Calculated properties

[vdW-DF-cx] AlCu₄In₃O₈ in C2/m, monoclinic, +0.75% equibiaxial strain in (001): calculated band gap = 0.50 eV
[DFT (PBE)] Ge₄MnTa in C2/m, monoclinic, uniaxially strained by +2.4% along [010]: calculated band gap = 0.00 eV
[HSE06 hybrid DFT] ruthenium diselenide in P6₃/mmc, hexagonal: calculated band gap = 0.00 eV; vs experiment: RuSe2 (Pa-3): optical gap = 1.0 eV (300 K, direct)
[r2SCAN meta-GGA] BiLi₆Sb in R3̄m, rhombohedral, -0.5% equibiaxial strain in (0001): calculated band gap = 0.95 eV
[DFT (PBE)] γ-silicon nitride, +5.4% shear, axes [001] and [110]: calculated band gap = 2.64 eV; vs experiment: unstrained Si3N4 (Fd-3m): band gap = 5.05 eV
[HSE03] Cs2Ni2Cl3I3 in Cm, spins alternating (001) planes: calculated band gap = 2.78 eV
[DFT (PBEsol)] iron(II) sulfide in P6₃/mmc, hexagonal, at a pressure of 2 GPa (remark: doubtful): calculated band gap = 0.00 eV; vs experiment: FeS (phase not stated) at ambient pressure: band gap = 0.1 eV
[optB88-vdW] CrO₆W in Amm2, orthorhombic: calculated band gap = 1.09 eV
[HSE06@PBE] HgMgSe₂ in R3m, rhombohedral, -2% equibiaxial strain in (101̄0): calculated band gap = 1.08 eV
[r2SCAN meta-GGA] AlN₂Sc in P3m1, trigonal, lattice parameters set to AlGaN₂ values: calculated band gap = 3.43 eV
[HSE06 hybrid DFT] Br₃Cl₃Cs₂Ti in R3m, rhombohedral, at a pressure of 3 GPa: calculated band gap = 2.60 eV
[AM05] BiSb₃Te₆, sheet: calculated band gap = 0.76 eV
[DFT (PBE)] Cu₇Ni in C2/m, monoclinic, +1.2% equibiaxial strain in (001): calculated band gap = 0.00 eV
[HSE06@PBE] N₄Si₂Zr in R3m, rhombohedral, +3.6% equibiaxial strain in (0001): calculated band gap = 3.54 eV
[DFT (PBE)] AlCu₂InO₄ in P3̄m1, trigonal, uniaxially strained by +1.2% along [11̄00]: calculated band gap = 0.60 eV
[HSEsol] Al₂BiSe₄ in P4/nnc, tetragonal: calculated band gap = 2.93 eV
[PBE0@PBE] cubic potassium hexachlorostannate in Fm3̄m, cubic, +2% [111] uniaxial strain, lateral dimensions fixed: calculated band gap = 4.57 eV
[DFT (PBE)] scandium aluminate in R32, rhombohedral, +1.5% equibiaxial strain in (101̄0): calculated band gap = 4.34 eV
[GW (G0W0@PBE)] WMo3S8 in Pmm2: calculated band gap = 1.35 eV
[HSEsol] Bi₂In₃P in P3m1, trigonal: calculated band gap = 0.00 eV
[rev-vdW-DF2] GaGe₂SbTe₅ in P3m1, trigonal, +1% equibiaxial strain in (0001): calculated band gap = 0.00 eV
[HSE06 hybrid DFT] Al₂InN₄Sc in P3m1, trigonal, biaxially strained by +2% in the (101̄0) plane, cell otherwise fixed: calculated band gap = 2.47 eV
[HSE06@PBE] BaCaMg₄P₄ in P2/m, monoclinic, biaxially strained by +3% in the (100) plane, cell otherwise fixed: calculated band gap = 1.95 eV
[PW91] GeSi₃ in R3m, rhombohedral: calculated band gap = 0.53 eV